Simulation summary

[DFT-r2SCAN] AlB₄H₂₀N (space group Fddd): r2SCAN gap without SOC = 7.17 eV
[DFT-r2SCAN] Br₅KLiSc (space group C2/c): r2SCAN gap without SOC = 3.34 eV
[DFT-r2SCAN] H₆K₂O₆Ti (space group R3̄): r2SCAN gap without SOC = 3.61 eV
[DFT-r2SCAN] Ca2Hf3O8 (space group C2/m): r2SCAN gap without SOC = 4.73 eV
[DFT-r2SCAN] O₆Sr₃W (space group P2₁/c): r2SCAN gap without SOC = 3.51 eV
[DFT-r2SCAN] Fr2SeCl4 (space group I4/mmm): r2SCAN gap without SOC = 2.59 eV
[DFT-r2SCAN] SrZnOSe (space group Pnma): r2SCAN gap without SOC = 2.62 eV
[DFT-r2SCAN] C₁₂H₁₀Br₂N₂ (space group P2₁/c): r2SCAN gap without SOC = 3.14 eV
[DFT-r2SCAN] CaBi6O4(AsO4)4 (space group P-1): r2SCAN gap without SOC = 3.96 eV
[DFT-r2SCAN] Cs4GeTe6 (space group P21/c): r2SCAN gap without SOC = 1.25 eV
[DFT-r2SCAN] Tl2UF8 (space group I4/mmm): r2SCAN gap without SOC = 2.03 eV
[DFT-r2SCAN] C₅H₉N₂NaO₆ (space group P1̄): r2SCAN gap without SOC = 2.23 eV
[DFT-r2SCAN] NNbO (space group P1): r2SCAN gap without SOC = 1.89 eV; vs lab value: NNbO (P21/c): optical gap 2.1 eV (at an unstated temperature, on a film)
[DFT-r2SCAN] NaAgPdF6 (space group P-31c): r2SCAN gap without SOC = 1.17 eV
[DFT-r2SCAN] IO₂PbSb (space group Cmcm): r2SCAN gap without SOC = 2.10 eV; vs lab value: IO2PbSb (alloy, I4/mmm): band gap 2.48 eV (UV/Vis diffuse reflectance)
[DFT-r2SCAN] AlBi₂Na₃ (space group Ibam): r2SCAN gap without SOC = 0.72 eV